[DFT-r2SCAN] RhRu3 (#194): volume = 13.5 Å³/atom
[DFT-r2SCAN] BaO6PdSe2 (#15): volume = 17.3 Å³/atom
[r²SCAN+rVV10] hcp hafnium: volume = 22.1 Å³/atom; vs measured: volume = 22.38 Å³/atom (diffraction)
[optB86b-vdW] Ho2O2Se (#164): volume = 16.9 Å³/atom; vs measured: volume = 16.98 Å³/atom (diffraction)
[DFT-r2SCAN] In6O12Re (#148): volume = 12.3 Å³/atom
[r²SCAN+rVV10] wurtzite beryllium telluride, spin polarization neglected: volume = 22.6 Å³/atom
[r²SCAN+rVV10] BiGeTe3 (#148): volume = 34.1 Å³/atom
[r²SCAN+rVV10] LaScAl4 (R-3m): volume = 20.2 Å³/atom